Crystal; Symmetry; Case; Functional; Remark; Result; lab value
La4Y2O9; C2/m; -; DFT (PBE); -; calculated band gap E_g 3.90 eV; -
LiGdOS; P4/nmm; -0.5% biaxial strain in the (001) plane; DFT (PBE); -; ε_⊥ (normal to the (001) plane) 0.358 %; -
hexagonal Zn2In2O5; P63/mmc; (0001)-plane biaxial strain: +1%; PBEsol+D3; -; "ΔE vs. the undeformed cell 2.355 meV/atom; average in-plane normal stress (+ tensile, − compressive) 2.764 GPa"; -
willemite-II Si3N4; -; biaxially strained by +3% in the (111) plane, cell otherwise fixed; GFN1-xTB (tight binding); -; "ΔE vs. the undeformed cell 28.50 meV/atom; average in-plane normal stress (+ tensile, − compressive) 13.72 GPa"; -
rock-salt VC; Fm-3m; (001)-plane biaxial strain: -1%; GFN1-xTB (tight binding); -; wavenumber of the lowest-lying optical phonon at the Brillouin zone centre (negative if imaginary) 408.2 cm-1; -
InGaAl2O6; R3; -; DFT (PBEsol); -; hole effective mass (harmonic mean over directions) 1.865 m_e; -
zinc-blende Si0.5Ge0.5; -; -; r2SCAN+rVV10; without LO-TO splitting; ω_max(Γ) 418 cm-1; Si0.5Ge0.5 (diamond-type random alloy, Fd-3m): highest zone-centre phonon 490 cm⁻¹ (film, 300 K, Raman scattering)
epsilon-LiV2O5; -; -; DFT (r2SCAN); doubtful: it includes the strain energy of another functional's geometry; ΔE_f -2.54 eV per atom; -